First-principles data

[r2SCAN] Zn3Pb3Se5Te (P3m1): conduction-band effective mass = 0.59 m_e
[PBEsol+U] CoUBa2O6 (Fm-3m): net magnetic moment μ = 0.3 μ_B/atom
[r2SCAN] Fe4V3 (I4/mmm) (remark: doubtful): computed bandgap energy = 0.0 eV
[PBEsol] Ni3Co3PtMn (Amm2), +1% (010) biaxial strain: DOS near E_F (about ±0.2 eV) = 1.178 states/eV per atom, near-E_F spin polarization = -32.71 %, maximum local spin moment = 2.945 μB, strain energy = 1.134 meV/atom, mean in-plane stress σ_∥ (positive = tensile) = 1.974 GPa
[HSE06] CdPt6Sc (P4/mmm): single-crystal elastic constant C33 = 279.7 GPa, single-crystal elastic constant C44 = 93.13 GPa, Poisson's ratio (Voigt–Reuss–Hill average) = 0.343, polycrystalline longitudinal sound velocity = 4.227 km/s, polycrystalline transverse sound velocity = 2.066 km/s, Debye temperature from elastic constants = 275.3 K
[PET-OMAD-S (machine-learned potential)] CuSrGe3 (I4mm), at the lattice parameters of SrPdGe3: Hill-averaged shear modulus G_H = 22.71 GPa, E_Hill = 60.05 GPa, single-crystal elastic constant C11 = 78.48 GPa, single-crystal elastic constant C12 = 58.09 GPa, single-crystal elastic constant C13 = 37.23 GPa, single-crystal elastic constant C33 = 85.76 GPa
[HSE06] Mg3AsCl3 (Pm): E_form = -1.4 eV atom⁻¹
[PET-OMat-S (machine-learned potential)] AuCaSb (P63mc), +2.4% (10-10) biaxial strain: mean atomic volume = 26 A^3/atom; vs measured: unstrained AuCaSb (P63/mmc): volume 23.85 Å³/atom (diffraction)
[PBEsol] NiP (Cmcm): E_form = -0.5 eV atom⁻¹
[TPSSh] Y2SeO6 (I-42m), -3% (110) biaxial strain, out-of-plane dimension fixed: computed bandgap energy = 5.0 eV
[BEEF-vdW] Zn4Hg3Te7 (Cm) (remark: doubtful: it includes the strain energy of another functional's geometry): E_form = -0.3 eV atom⁻¹
[rigid-ion Morse (force field)] TiCaSrO4 (Cmcm), at the lattice parameters of SrCaGeO4: Hill-averaged shear modulus G_H = 71.96 GPa, E_Hill = 189.1 GPa, Poisson's ratio (Voigt–Reuss–Hill average) = 0.314, polycrystalline longitudinal sound velocity = 7.627 km/s, polycrystalline transverse sound velocity = 3.970 km/s, Debye temperature from elastic constants = 570.7 K